According to HSE06 hybrid DFT, CuSnAsS4 [Imma] has a calculated largest gap near E_F of 0.701 eV and a calculated ε(lowest unoccupied) − ε(highest occupied) of 0.701 eV.

Experiment gives YAuGe (P63mc) a volume of 20.52 Å³/atom (diffraction). According to r2SCAN meta-GGA, YAuGe (yttrium gold germanide) [Cmc21] has a volume of 20.9 Å3/atom.

At the r2SCAN meta-GGA level, AgCuZn2 [I-4m2] shows an a of 3.724 angstrom, a cell length c of 8.112 angstrom, a density of 8.921 g cm⁻³, a mean nearest-neighbor separation of 2.633 angstrom and a smallest interatomic separation of 2.633 angstrom.

In the lab, CdS (F-43m) shows a volume of 24.81 Å³/atom (diffraction). According to HSE06 hybrid DFT, CdS [P42/mnm] has a volume of 26.9 Å3/atom.

According to r2SCAN meta-GGA, Ti12Ir2CuNi [Fm-3] has an electronic DOS in a window of about ±0.4 eV centered on the Fermi energy of 1.222 states/eV per atom and a ΔH_mix relative to Ti6IrCu (Pm-3) and Ti6IrNi (Pm-3) of -1.929 meV atom⁻¹.

At the r2SCAN+rVV10 level, Co2S25 (cobalt sulfide) [P1] (distant dopant pair) (remark: doubtful: it includes the strain energy of another functional's geometry) shows an E(pair) − E(isolated defects) of -1.361 eV.

At the DFT (PBEsol) level, the (100) surface plane of Ta5Ru intermetallic [C2/m] (14.5 Å slab) shows a WF of 4.13 eV.

According to DFT (PBEsol), the (100) surface plane of BaMnCoP2 (barium manganese cobalt phosphide) [I-4m2] (3.8 Å slab) has a magnetic moment of 0.75 μB per atom.

At the HSE06 hybrid DFT level, a sheet of Pb2Bi2S5 [P-3m1] (1 layer) shows an electron affinity χ of 5.13 eV.

At the r2SCAN meta-GGA level, CuAg2O (copper silver oxide) [C2/m] shows an electronic DOS in a window of about ±0.4 eV centered on the Fermi energy of 0.276 states/eV per atom and a ΔH_mix relative to Ag3O (P-31m) and Cu3O (P-31m) of 11.96 meV atom⁻¹.

At the MACE-MPA-0 (machine-learned potential) level, Fe3NiGa12 intermetallic [Amm2] shows an aggregate shear-wave velocity V_S of 2.709 km s⁻¹ and a Debye temperature Θ_D from the average sound velocity of 356.5 K.

At the HSE06 hybrid DFT level, a neutral K-on-Au antisite in K5AuBi2 [R-3m] (32-atom cell) (remark: doubtful) shows a calculated largest gap near E_F of 0.774 eV and a calculated ε(lowest unoccupied) − ε(highest occupied) of 0.774 eV.

According to r2SCAN+D3(BJ)-ATM, the (110) ordered Cd0.5Hg0.5Te surface [I-42d] (6.9 Å slab) has a specific surface energy of 0.31 J/m2.

At the r2SCAN+D3(BJ)-ATM level, a neutral zinc monovacancy (site 2 of 4) in Hg2Zn4S5Se [P3m1] (36-atom cell, chemical potentials of the pure elements) shows a defect formation energy of 3.57 eV.

According to r2SCAN meta-GGA, a neutral indium monovacancy (site 1 of 7) in In7PAs4Sb2 [R3m] (42-atom supercell) has a mean outward NN displacement Δr around the defect of -0.199 angstrom and a maximum host-atom displacement of 0.390 angstrom.

According to PBEsol+DMFT, Co3PdNi4 intermetallic [R3m] has a maximum PM-phase persistent d-shell moment of 1.226 μB and a max. instantaneous d moment of 1.748 μB.